With HSE06, we obtain for YSc2GaN4 (space group Cm) a calculated smallest direct gap of 2.449 eV.

Calculations on BaCuFeLuO₅ (space group P4mm, tetragonal) (under uniaxial strain of +1.5% in the [110] direction, other dimensions fixed) with PBEsol (remark: not the ground state) yield a density of states N(E) averaged over approximately E_F ± 0.2 eV of 0.243 states/eV per atom, a spin polarization near the Fermi level of -5.36 %, a largest on-site spin moment of 3.441 μB, an energy difference ΔE with respect to the unstrained lattice of 2.673 meV atom⁻¹ and an axial stress under uniaxial loading (tensile positive) of 4.835 GPa.

With r2SCAN, we obtain for Cu₂TaV₃ (space group C2/m, monoclinic) a volume of 13.6 Å3/atom.

With r2SCAN+rVV10, we obtain for TaPt (space group Pmma) a density of states N(E) averaged over approximately E_F ± 0.2 eV of 0.757 states/eV per atom and a ⟨v_F⟩ of 4.140 10⁵ m/s.

With HISS, we obtain for C₃NTi₂V₂ (space group R3̄m, rhombohedral) a calculated band gap of 0.00 eV.

Calculations on C16Cl8N2 (space group P-1) with rVV10 yield a CBM effective mass of 3.30 m_0.

Calculations on C₁₄H₄S₁₂ (space group P2₁, monoclinic) with HSE06+D3 (remark: doubtful) yield a CBM effective mass of 2.97 m_0.

Calculations on GePtSiTi₂ (space group Cmmm, orthorhombic) with PBEsol (remark: doubtful: the average over energy may be far from the value at the Fermi level itself, and can even change the other way) yield a density of states N(E) averaged over approximately E_F ± 0.4 eV of 0.643 states/eV per atom.

Calculations on ThZrTiO6 (space group Cm) (-1.6% uniaxial strain along [100]) with HSE06 (remark: doubtful) yield a m_h* (harmonic average over directions) of 1.578 m_0.

Calculations on BaGdO6I (space group P312) with SevenNet-0 (machine-learned potential) (remark: without LO-TO splitting) yield a highest-frequency Γ mode without LO–TO splitting of 618 1/cm.

Calculations on B₆Y (space group Pm3̄m, cubic) with LDA yield a density of states N(E) averaged over approximately E_F ± 0.2 eV of 0.122 states/eV per atom.

With r2SCAN, we obtain for NaP₂TlZn₂ (space group P3̄m1, trigonal) a CBM effective mass of 0.34 m_0.

With HSE06+BSE, we obtain for O₃SrZr (space group Cmcm, orthorhombic) ([100]–[001] shear strain: +3.6%) a n(589 nm) with excitonic effects of 2.167.

Calculations on C₂₂H₂₄S₂ (space group P1̄, triclinic) with r2SCAN (remark: doubtful) yield a m_h* (harmonic average over directions) of 4.182 m_0.

With HSE06, we obtain for Ge₃Mo₅ (space group I4/mcm, tetragonal) (+0.75% uniaxial strain parallel to [001]) a calculated band gap of 0.00 eV. Experimentally, unstrained Ge3Mo5 (I4/mcm) has a band gap of 0 eV (metallic, no gap).

With PBEsol, we obtain for GeSi3 (space group P-4m2) a ΔE_f of 0.01 eV per atom.

With r2SCAN, we obtain for NbW₇ (space group P4/mmm, tetragonal) (at 8 GPa) a volume of 15.7 Å3/atom.

Calculations on Al₃In₂N₈Y₃ (space group P2/m, monoclinic) with HSE06 yield a calculated smallest direct gap of 3.185 eV.

With r2SCAN+rVV10, we obtain for O₃PbZr (space group R3̄, rhombohedral) a calculated band gap of 3.24 eV.

With r2SCAN+rVV10, we obtain for Te₆TiWZr (space group P312, trigonal) a volume of 27.7 Å3/atom.

With r2SCAN-L, we obtain for Co₃Nb₂Zn₂ (space group R3̄m, rhombohedral) (ferromagnetic) a net magnetization of 0.14 μB/atom.

With r2SCAN+rVV10, we obtain for Al₅Mo (space group P321, trigonal) a volume of 15.1 Å3/atom. As measured, Al5Mo (P321) has a volume of 15.45 Å³/atom (diffraction).

With SevenNet-0 (machine-learned potential), we obtain for Gd₄PSnTe₂ (space group P2/m, monoclinic) a G_H of 27.13 GPa, a Hill-averaged Young's modulus of 71.12 GPa, a Poisson's ratio (Voigt–Reuss–Hill average) of 0.311, a longitudinal wave speed c_L in a polycrystal of 3.660 km/s, a shear sound speed (polycrystalline) of 1.917 km/s and a Debye temperature from elastic constants of 207.6 K.

With r2SCAN, we obtain for Fe2In3 (space group P-3m1) (+2% biaxial strain in the (0001) plane) a density of states N(E) averaged over approximately E_F ± 0.2 eV of 0.345 states/eV per atom, a spin polarization near the Fermi level of -34.31 %, a largest on-site spin moment of 2.779 μB, an energy difference ΔE with respect to the unstrained lattice of 8.457 meV atom⁻¹ and an avg. in-plane stress (+ = tension) of 3.334 GPa.